At the PET-OMAD-S (machine-learned potential) level, Ti$_{3}$V$_{2}$Si$_{3}$ (#193) shows a mean atomic volume of 14.0 Å³ per atom.

At the optB88-vdW level, WMo2S6 (Cm) (-1.5% uniaxial strain along [010]) shows a mean atomic volume of 18.3 Å³ per atom.

At the AM05+U level, Hf$_{2}$ZrSiO$_{8}$ (#115) (under 1.5 GPa pressure) shows a mean atomic volume of 10.4 Å³ per atom.

According to PBEsol, Fe$_{3}$Co$_{2}$Ni (#123) ((001)-plane biaxial strain: -1.2%) has a mean atomic volume of 11.0 Å³ per atom.

At the PET-MAD-S 1.6 (machine-learned potential) level, Sc$_{2}$TaVO$_{8}$ (#82) ((001)-plane biaxial strain: +1.5%) shows a mean atomic volume of 10.9 Å³ per atom.

According to PET-MAD-S 1.6 (machine-learned potential), GeSiCSn (#8) has a mean atomic volume of 18.3 Å³ per atom.

At the r²SCAN level, ZrRu$_{6}$Ge$_{3}$Si$_{3}$ (#187) shows a mean atomic volume of 14.9 Å³ per atom.

At the PBEsol level, Mo$_{2}$AlN$_{3}$ (#164) (under 1.5 GPa pressure) shows a mean atomic volume of 9.2 Å³ per atom.

According to PBEsol, In$_{3}$Te$_{2}$S (#139) (under 3 GPa pressure) has a mean atomic volume of 25.6 Å³ per atom.

At the PBE+U level, ZnFeCoO4 (P4122) shows a mean atomic volume of 10.4 Å³ per atom.

According to PBEsol, MnZn (#221) ((110)-plane biaxial strain: +1%) has a mean atomic volume of 12.9 Å³ per atom. When unstrained MnZn (Pm-3m) is measured, the volume is 14.47 Å³/atom (diffraction).

According to EAM (force field), Mg$_{3}$Au (#194) has a mean atomic volume of 22.7 Å³ per atom. In the lab, it shows a volume of 19.72 Å³/atom (diffraction).

According to GFN1-xTB (tight binding), Ga$_{8}$P$_{7}$Sb (#8) has a mean atomic volume of 23.2 Å³ per atom.

At the PBE+U level, MgV$_{2}$F$_{10}$ (#12) shows a mean atomic volume of 14.4 Å³ per atom.

At the r²SCAN level, Mg4HfTiO8 (P2221) (+0.8% biaxial strain in the (001) plane) shows a mean atomic volume of 11.2 Å³ per atom.

According to LDA, Zn$_{3}$SeTe$_{2}$ (#156) has a mean atomic volume of 24.9 Å³ per atom.